First-principles data

Crystal, Space group, Case, Method, Remark, Computed band gap [eV], measured
Pb4SeS2Te, Cmmm, -, HSE06, -, 0.54, -
tetragonal SiS2, #122, -, LDA, -, 2.36, -
MgGeO2, #186, -, MVS, -, 1.63, -
Sc2SbTe, R-3m, -, HISS, -, 0.00, -
Al3AuAg2Zr3, #189, -, r2SCAN, -, 0.00, -
Al3In3Ag2, #155, -, HSE06, doubtful: it relaxed to a cell whose proportions differ from the given one's by over 8%, 0.00, -
Li7P, #225, -, HSE06, -, 0.00, -
TiGe, #62, in the TiSi lattice, r²SCAN+D3(BJ)-ATM, -, 0.00, -
Hf2NbIn, Cmmm, -, LDA, -, 0.00, -
beta-V2O5, -, +2.4% [100] uniaxial strain, HSEsol, -, 2.88, "unstrained V2O5 (Pmmn): optical gap = 2.31 eV (powder, diffuse reflectance)"
Ag2InGa, P4/mmm, on the lattice of Mg2InGa, HSE06, -, 0.00, -
Cs3TeO4F, #215, biaxially strained by +1.5% in the (111) plane, HSEsol+SOC, -, 4.94, -
Sc2Se, P4/nmm, on the lattice of Sc2S, HSE06, -, 0.00, -
Al3PtIr2Ti3, #189, -, HSE06, -, 0.00, -
ScN, #187, -, LDA (VWN), -, 0.00, ScN (Fm-3m): band gap = 0.9 eV
Zn5S2Se2Te, #160, "+3% (10-10) biaxial strain, out-of-plane dimension fixed", HSE12+SOC, -, 0.96, -
YRb3Br6, #148, -, HSE06, -, 5.59, -
CdI2-type ZrTe2, -, -, BEEF-vdW, -, 0.00, -
ZnNiRuTi, #47, -, HSE06, -, 0.00, -
GaAlN2, R-3m, +4.5% shear strain between [0001] and [1-100], HSE06, -, 3.40, -
Co3MoTi4, #123, -, PBEsol+SOC, -, 0.00, -
Mg2Hg3Zn3Se8, P3m1, on the lattice of Mg2Hg3Zn3S8, HSE06, -, 1.08, -
Cs6OSe2, #164, in the Cs6OPo2 lattice, DD-PBE0, -, 3.07, -
Fe3Cd2Si, #166, biaxially strained by +2.4% in the (0001) plane, HSE12s, -, 0.00, -